Computed values

Crystal	Space group	System	experiment	Theory	Remark	Theoretical E_gap [eV]
ordered Si0.5Ge0.5	R-3m, no. 166	-	Si0.5Ge0.5 (alloy, amorphous): optical gap = 1.43 eV (film, hydrogenated a-Si,Ge:H, about 50 at.% Ge, magnetron sputtered, Tauc plot)	GFN1-xTB (tight binding)	doubtful: the gap is so narrow that the bands may be crossed or inverted	0.12
PbZrO3	Amm2	-	-	HSE06@PBE	-	3.67
Ta2NbN3	P-6m2	-	-	PW91	-	0.00
CuAg2TeS3I	Cm, no. 8	-	-	PBEsol0	-	2.04
CsKTeCl6	F-43m, no. 216	+1% [110] uniaxial strain	-	DFT (PBEsol)	-	2.62
Sn2BiSb3Te8	Cm, no. 8	ε_biax = +1.5% in the (100) plane	-	HSE06@PBE	doubtful: the step to a band edge, which was taken from another method's bands, may not hold here	0.23
HgAs2O6	P-31m, no. 162	-	-	GW (G₀W₀@PBE)	-	2.23
Ba3HfSn2O9	P4/mmm, no. 123	-	-	r2SCAN meta-GGA	-	2.24
spinel MgY2S4	-	-	MgY2S4 (monoclinic): band gap = 2.38 eV	HSE06 hybrid DFT	-	2.78
In7NP3As3	Imm2	+1.5% biaxial strain in the (001) plane, other dimensions held	-	RPBE	-	0.00
In2Al2As3P	Pm, no. 6	-	-	HSE06@PBE	-	1.41
Ti2IrPtSi4	Pm, no. 6	ε_biax = -1.5% in the (100) plane	-	SCAN	-	0.00
chalcopyrite silver indium disulfide	-	-	band gap = 1.86 eV (300 K, polarized electroreflectance)	DFT (PBE)	-	0.33
PbSn	R-3m, no. 166	initial symmetry R3m	-	PW91	-	0.00
beta-trisilicon tetranitride	-	+3% [0001] uniaxial strain	unstrained Si3N4 (amorphous): band gap = 5.0 eV (stoichiometric)	HSE06 hybrid DFT	-	5.10
SnGe3TeSe3	Pm, no. 6	ε_biax = +2.4% in the (001) plane, all other strains zero	-	HSE06@PBE	-	1.22
AgP2BiSe6	-	2D form, biaxial strain ε∥ = +3%	-	HSE06@PBE	-	2.20
hcp nickel	P63/mmc, no. 194	+0.8% [1-100] uniaxial strain	unstrained Ni (Fm-3m): band gap = 0 eV (a metal, no gap)	DFT-LDA	-	0.00
MnFe2Ni3	P4/mmm, no. 123	ε_biax = +1% in the (001) plane, all other strains zero	-	DFT-LDA	-	0.00
ordered Ge0.5Si0.5O2	P21/c, no. 14	-	-	PBE0+D3(BJ)	-	4.81
ScRuGa2	Fm-3m, no. 225	-	-	r2SCAN+SOC	-	0.00
MgZn3SSe3	Pm	-1% biaxial strain in the (001) plane	-	PBE0@PBE	-	3.37
tetragonal barium metatitanate	-	ε_biax = -1.2% in the (001) plane	BaTiO3 (P4mm): band gap = 3.3 eV (n-type)	GW (G₀W₀@PBE)	-	3.42
ZnTe	F-43m	-	band gap = 2.28 eV (298 K)	GW (G₀W₀@PBE)	-	1.95
GeZrO4	Cmmm, no. 65	-1% [010] uniaxial strain	-	PBE0@PBE	-	3.97
BiSbSe3	-	2D form, biaxial strain ε∥ = +2.25%	-	DFT (PBE)	-	0.49
CsKMgSe2	P-4m2, no. 115	under an applied pressure of 4.5 GPa	-	DFT (PBEsol)	-	1.87
B3 silver monobromide	-	ε_biax = +0.5% in the (001) plane	unstrained AgBr (Fm-3m): band gap = 2.6 eV (optical excitation energy)	DFT-LDA	-	0.83
ordered In0.25Ga0.75P	Pm, no. 6	-	-	PBE0@PBE	-	2.35
MgSn3O4	Amm2, no. 38	-	-	HSE06@PBE	-	1.56
Fe2CO	R-3m, no. 166	ferromagnetic	-	DFT-LDA	-	0.00
InGaAlN3	P3m1	-	-	HSE06@PBE	-	1.86